Simulation summary

With PET-OMat-S (machine-learned potential), we obtain for MoCrBi4 (#5) an average volume per atom of 26.8 Å³/atom.
As measured, Ba2LaNbO6 (C2/m) at ambient pressure has a volume of 15.61 Å³/atom (300 K, diffraction). Calculations on Ba2LaNbO6 (#123) (at 7.5 GPa) with SevenNet-0 (machine-learned potential) yield an average volume per atom of 16.0 Å³/atom.
Calculations on Sr2SnTiO6 (P4/mmm) with MACE-MPA-0 (machine-learned potential) yield an average volume per atom of 13.0 Å³/atom.
In experiments on LaAgOS (P4/nmm), the volume is 18.74 Å³/atom (diffraction). Calculations on lanthanum silver oxysulfide (#156) with r²SCAN yield an average volume per atom of 22.1 Å³/atom.
Calculations on In2Ga2SeTe3 (#42) (at 4.5 GPa) with LDA yield an average volume per atom of 24.3 Å³/atom.
Calculations on CrNb2CN2 (#71) (+3.6% equibiaxial strain in (001)) with PBEsol yield an average volume per atom of 10.5 Å³/atom.
With CHGNet 0.3.0 (machine-learned potential), we obtain for K2SrSnBr6 (#83) (at 4 GPa) an average volume per atom of 32.8 Å³/atom.
With PBE, we obtain for Ba2BiTaO6 (#123) (at 3 GPa) an average volume per atom of 15.9 Å³/atom.
With r²SCAN, we obtain for Cu3AgI4 (#215) an average volume per atom of 29.1 Å³/atom.
Calculations on cobalt metastannate (#148) with PBEsol (remark: not the ground state) yield an average volume per atom of 11.2 Å³/atom.
With r²SCAN, we obtain for SnSi5C6 (C2) (at 10 GPa) an average volume per atom of 10.7 Å³/atom.
As measured, unstrained AlSb (F-43m) has a volume of 28.86 Å³/atom (diffraction). Calculations on aluminium antimonide (#216) (+2% equibiaxial strain in (111)) with PET-MAD-S 1.6+D3(BJ) (machine-learned potential) yield an average volume per atom of 29.9 Å³/atom.
With GFN1-xTB (tight binding), we obtain for CoNiSi4 (P4/mmm) (-0.75% uniaxial strain along [100]) an average volume per atom of 14.1 Å³/atom.
With GFN1-xTB (tight binding), we obtain for Sn2GeSi (#25) (-0.5% strain applied along the [001] axis) an average volume per atom of 27.6 Å³/atom.
With PBEsol, we obtain for NbSTe (R3m) an average volume per atom of 22.1 Å³/atom.
With r²SCAN, we obtain for TaMoCSi (R3m) (+0.8% biaxial strain in the (0001) plane) an average volume per atom of 13.6 Å³/atom.
With PBE, we obtain for TaMoC2 (#123) an average volume per atom of 10.8 Å³/atom.
Calculations on Hf2Zr2NbN5 (#139) (-1% equibiaxial strain in (110)) with PBE yield an average volume per atom of 11.5 Å³/atom.
Experimentally, unstrained Cu3Se2 (P-421m) has a volume of 17.56 Å³/atom (diffraction). Calculations on umangite (Cu3Se2) (+0.75% equibiaxial strain in (001)) with PET-OMat-S (machine-learned potential) yield an average volume per atom of 17.8 Å³/atom.
With PBE, we obtain for Si2GeO6 (C222) (+3% biaxial strain in the (100) plane) an average volume per atom of 15.3 Å³/atom.
Calculations on antiperovskite Fe3ZnC (-0.8% equibiaxial strain in (001)) with PBEsol yield an average volume per atom of 10.2 Å³/atom.
Calculations on MnFePtNi (#65) with LDA yield an average volume per atom of 11.6 Å³/atom.
Calculations on Zn4S3Te (#156) with PBEsol yield an average volume per atom of 21.3 Å³/atom.
Experiment gives WO3 (P4/nmm) a volume of 13.83 Å³/atom (diffraction). With r²SCAN, we obtain for tetragonal tungstia (#129) an average volume per atom of 13.9 Å³/atom.
Calculations on NbTi3C4 (#47) (-2.4% equibiaxial strain in (001)) with GFN1-xTB (tight binding) yield an average volume per atom of 9.1 Å³/atom.
Experiment gives unstrained Cd (P63/mmc) a volume of 21.59 Å³/atom (diffraction). With r²SCAN, we obtain for hcp elemental cadmium (#194) (-4.5% equibiaxial strain in (10-10)) (remark: doubtful) an average volume per atom of 22.1 Å³/atom.
Calculations on Zr3Hf2O10 (C2/m) with MACE-MPA-0 (machine-learned potential) yield an average volume per atom of 11.2 Å³/atom.
Calculations on NaLiSbNbS6 (#146) (+4.5% strain applied along the [0001] axis) with PET-OMAD-S (machine-learned potential) yield an average volume per atom of 25.3 Å³/atom.
With PET-OMAD-S (machine-learned potential), we obtain for zirconium titanate (#65) (-0.8% equibiaxial strain in (100)) an average volume per atom of 11.4 Å³/atom.
Calculations on FeRhAsBi (P3m1) with PET-OMat-S (machine-learned potential) (remark: not the ground state) yield an average volume per atom of 18.7 Å³/atom.
When InP (F-43m) is measured, the volume is 25.03 Å³/atom (diffraction). With GFN1-xTB (tight binding), we obtain for wurtzite InP (P63mc) an average volume per atom of 26.7 Å³/atom.
Experimentally, unstrained CuCl (F-43m) has a volume of 19.90 Å³/atom (diffraction). Calculations on zinc-blende copper monochloride (#216) (+1% strain applied along the [001] axis) with MACE-MPA-0 (machine-learned potential) yield an average volume per atom of 20.1 Å³/atom.